Q: What does DFT (r2SCAN) give for a two-dimensional structure of BiSbSeTe$_2$?
A: The IP is 5.36 eV.

Task: estimate the PBE+D3 result for a two-dimensional structure of Sb$_2$Se$_3$ (space group Pnma) (2 layers thick).
Answer: IP 5.18 eV
In the lab, Sb2Se3 (orthorhombic, Pbnm setting, Pnma) shows an ionisation energy of 5.13 eV ((100) face, XPS valence band edge and secondary electron cut-off).

Task: estimate the DFT (PBE) result for HT-clinoenstatite MgSiO$_3$ (001) (d$_{slab}$ = 9.9 Å).
Answer: IP 6.16 eV

Task: estimate the DFT (r2SCAN) result for GaPO$_4$ (100) (space group I-4) (d$_{slab}$ = 9.9 Å).
Answer: IP 8.89 eV

Q: What does PBE+D3(BJ) give for a sheet of β-MgCl2 (space group P-3m1) (4 layers)?
A: The IP is 8.04 eV.

Task: estimate the DFT (PBE) result for the (11-20) surface of In2AlAsSb2 (space group P3m1) (4.5 Å film).
Answer: IP 5.03 eV

Task: estimate the PBEsol+D3(BJ) result for a two-dimensional structure of CdCl$_2$ (space group R-3m) (1 ML).
Answer: IP 7.88 eV

Q: What does DFT (PBEsol) give for a two-dimensional structure of HfSnS$_4$ (space group C2/m) (2 layers thick)?
A: The IP is 6.52 eV.

Q: What does LAK give for a two-dimensional structure of GeSSe (space group P3m1) (2 layers thick)?
A: The IP is 6.15 eV.

Q: What does r2SCAN+D3(BJ) give for a sheet of alpha-HgI2 (space group P42/nmc) (2 layers)?
A: The IP is 6.30 eV.

Q: What does HSE06@PBE give for B1 BaSe (110) (d$_{slab}$ = 9.4 Å)?
A: The IP is 4.57 eV.
As measured, BaSe (cubic, Fm-3m) has an ionisation energy of 4.7 eV (298 K, photoelectric threshold).

Q: What does DFT (PBE) give for chalcopyrite AgGaS$_2$ (110) (d$_{slab}$ = 6.1 Å)?
A: The IP is 5.99 eV.

Task: estimate the DFT (LDA) result for a thin (110)-oriented layer of LiI (thickness of about 10 Å, with substitution of the outermost Li by Ag).
Answer: IP 6.11 eV

Task: estimate the HSE06@PBE result for the (110) surface of In2Si2O7 (space group C2/m) (10.4 Å film).
Answer: IP 8.68 eV

Task: estimate the PBEsol0 result for the (11-20) surface of SiGe (space group P3m1) (4.0 Å film, hydrogen-capped).
Answer: IP 5.82 eV

Task: estimate the HSE06@PBE result for the (0001) surface of β-Ge3N4 (space group P63/m) (4.7 Å film).
Answer: IP 6.94 eV

Q: What does HSE06+D3(BJ) give for α-CuInSe$_2$ (110) (d$_{slab}$ = 8.3 Å) (remark: doubtful: differences from other cells or methods may come from unequal k-meshes, smearings or other settings)?
A: The IP is 5.71 eV.
Measurements on CuInSe2 (I-42d) find an ionisation energy of 5.65 eV (single crystal, (011) face, photoelectron spectroscopy).

Q: What does DFT (LDA) give for a two-dimensional structure of tetragonal SnO (3 layers thick)?
A: The IP is 4.56 eV.
Measurements on SnO (P4/nmm) find an ionisation energy of 4.65 eV (film, p-type, measured in air, photoelectron spectroscopy in air).

Task: estimate the DFT (PBEsol) result for t-HfO$_2$ (100) (d$_{slab}$ = 9.0 Å).
Answer: IP 5.06 eV

Q: What does revPBE+D3(BJ) give for a sheet of In6Te2Se3S (space group Cm) (2 layers) (remark: doubtful)?
A: The IP is 5.34 eV.

Q: What does DFT (PBE) give for GaSb (110) (d$_{slab}$ = 11.0 Å)?
A: The IP is 4.49 eV.
In the lab, it shows an ionisation energy of 4.79 eV (single crystal, (110) face, 1x1 surface).

Task: estimate the hybrid DFT (HSE06) result for Al$_2$NP (11-20) (space group P3m1) (d$_{slab}$ = 6.9 Å).
Answer: IP 5.76 eV

Task: estimate the DFT (r2SCAN) result for the (110) surface of H4NBr (space group P-43m) (14.0 Å film).
Answer: IP 5.83 eV

Task: estimate the DFT (r2SCAN) result for Ge$_5$Si$_2$C$_3$ (11-20) (space group R3m) (d$_{slab}$ = 6.9 Å).
Answer: IP 4.69 eV

Task: estimate the DFT (PBE) result for 3C-SiC (110) (space group F-43m) (12.4 Å thick hydrogen-passivated film).
Answer: IP 5.07 eV

Task: estimate the DFT (PBEsol) result for the (100) tetragonal CsErSe4 surface (space group P4/nbm) (6.1 Å thick film) (remark: not the ground state).
Answer: IP 4.68 eV

Task: estimate the PW91 result for orthorhombic NaO$_4$Cl (001) (d$_{slab}$ = 7.1 Å).
Answer: IP 7.39 eV

Q: What does DFT (PBEsol) give for the (11-20) surface of In2CTe (space group R3m) (8.0 Å film)?
A: The IP is 4.92 eV.

Q: What does DFT (LDA) give for ZnSiN$_2$ (11-20) (space group P3m1) (d$_{slab}$ = 7.7 Å)?
A: The IP is 5.54 eV.

Task: estimate the DFT (PBEsol) result for MgCd$_3$S$_2$Se$_2$ (010) (space group Cm) (d$_{slab}$ = 4.2 Å).
Answer: IP 6.03 eV

Q: What does DFT (PBE) give for Ca$_2$PI (11-20) (space group R-3m) (d$_{slab}$ = 17.2 Å)?
A: The IP is 3.90 eV.

Task: estimate the DFT (PBE) result for Ruddlesden-Popper Ba$_2$PbO$_4$ (001) (d$_{slab}$ = 13.4 Å).
Answer: IP 4.01 eV